[r2SCAN] In7P4As3 (R3m), R3m configuration, 43% heteroatomic pairs: energy relative to the R3m order with 29% unlike pairs = 0.108 meV/atom
[BLYP] SrLaNaSTe2 (Cmcm), in the unit cell of SrLaAgSTe2: calculated smallest direct gap = 1.562 eV
[PBEsol+DMFT] NbGe (Immm): largest lasting moment of a d shell in the paramagnet = 0.000 μB, largest instantaneous moment of a d shell = 1.741 μB, mass enhancement of the quasiparticles = 1.106
[MACE-MPA-0 (machine-learned potential)] Ti3Nb2Mo2 (C2/m) (remark: without LO-TO splitting): top optical phonon = 238 cm-1
[HSE06+D3] SnTiBr6 (C2/m), in the unit cell of SnZrBr6: bulk modulus = 10 GPa
[PBEsol] Ti2VTe4 (P-1), +0.8% biaxial strain in the (001) plane: volume = 22.8 Å³/atom
[r2SCAN] Hg5Sn2S7 (C2/m), at p = 2 GPa: density of states within about 0.4 eV of the Fermi level = 0.235 states/eV per atom
[HSE06] NbWMoS6 (Cm): calculated band gap = 0.00 eV
[SOGGA11] V2Ru (P-3m1): energy of formation = -0.25 eV/atom
[r2SCAN] GeC (P3m1): lowest optical phonon at the zone centre (negative if imaginary) = 104.8 cm⁻¹
[LAK] ZrTaGaC (P-3m1): reflectance at 589 nm = 45.27 %, refractive index at 589 nm = 3.320, extinction coefficient at 589 nm = 2.367, refractive index at 193 nm = 1.998, extinction coefficient at 193 nm = 2.166
[HSE06] Y2Sn (P4/nmm): energy of formation = -0.76 eV/atom
[rVV10] CSe2 (P42/mnm) (remark: doubtful): mean electron mass = 0.79 m_e
[CHGNet 0.3.0 (machine-learned potential)] MnFe2Pt2Ni5 (P4/mmm), uniaxial [100] strain of -1%: volume = 12.2 Å³/atom
[mBEEF] B2 NiHf (Pm-3m): energy of formation = -0.44 eV/atom; vs lab value: NiHf (Cmcm): formation enthalpy = -96.7 kJ/mol (by direct synthesis calorimetry)
[PET-OMat-S (machine-learned potential)] CuZnAs (P63mc): bulk modulus = 70 GPa
[r2SCAN] Ca3RhCu (P2_1/m), +0.8% equibiaxial strain in (100): longest distance from Cu to its first shell of neighbours = 2.343 Å, strain normal to the (100) plane = -0.836 %
[SevenNet-l3i5 (machine-learned potential)] KZnN3O6 (R3), on the lattice of KCdN3O6: Poisson's ratio (Hill average) = 0.370, longitudinal speed of sound in a polycrystal = 2.585 km/s, transverse speed of sound in a polycrystal = 1.173 km/s, elastic Debye temperature = 160.6 K
[PBEsol] RhCuAl4 (C2/m): energy of formation = -0.42 eV/atom
[PBEsol] Mn2Co3Pt2Ni (I-4m2): density = 12.96 g/cm³, mean distance to the nearest neighbour = 2.537 Å, lattice constant a = 3.629 Å, lattice constant c = 14.32 Å, mean distance from the Mn site to its 12 nearest neighbours = 2.554 Å
[PET-MAD-S 1.6+D3(BJ) (machine-learned potential)] Sc2H2FBr3 (P3m1): energy of formation = -1.95 eV/atom
[LDA] Si (Ia-3), uniaxial [110] strain of +3%: energy relative to the unstrained cell = 7.708 meV/atom, uniaxial stress, positive in tension = 4.539 GPa
[PBEsol] B4NPAs2 (P-4m2): calculated band gap = 0.25 eV
[EAM (force field)] CoAg7 (I4/mmm): shear modulus (Hill average) = 38.87 GPa, Young's modulus (Hill average) = 104.8 GPa, Poisson's ratio (Hill average) = 0.347, longitudinal speed of sound in a polycrystal = 4.012 km/s, transverse speed of sound in a polycrystal = 1.940 km/s, elastic Debye temperature = 255.7 K
[r2SCAN] HfTi3O8 (Cm), +2% equibiaxial strain in (100): lattice constant a = 10.33 Å, lattice constant b = 3.922 Å, lattice constant c = 7.809 Å, density = 5.090 g/cm³, mean distance to the nearest neighbour = 1.939 Å, shortest distance from Hf to its first shell of neighbours = 2.017 Å
[vdW-DF-cx] Pt3S4 (C2/m): energy of formation = -0.38 eV/atom
[OFR2] TiPdGe (Pnma): volume = 15.3 Å³/atom; vs lab value: TiPdGe (P-62m): volume = 15.52 Å³/atom (293 K, diffraction)
[r2SCAN] Ba2CaAs2 (Ibam): calculated band gap = 0.89 eV
[r2SCAN] TaCoNi2Si5 (Imm2): density of states within about 0.2 eV of the Fermi level = 0.269 states/eV per atom
[vdW-DF3-opt2] Ba2BiH (P4/nmm): mean electron mass = 0.30 m_e
[r2SCAN] Ti3Cu4 (I4/mmm): energy of formation = -0.14 eV/atom; vs lab value: formation enthalpy = -68 kJ/mol, or -0.1 eV/atom (calorimetry)
[MACE-MPA-0 (machine-learned potential)] La5Nb2O12 (C2/m), uniaxial [100] strain of +2.25%: energy relative to the unstrained cell = 3.546 meV/atom, uniaxial stress, positive in tension = 3.243 GPa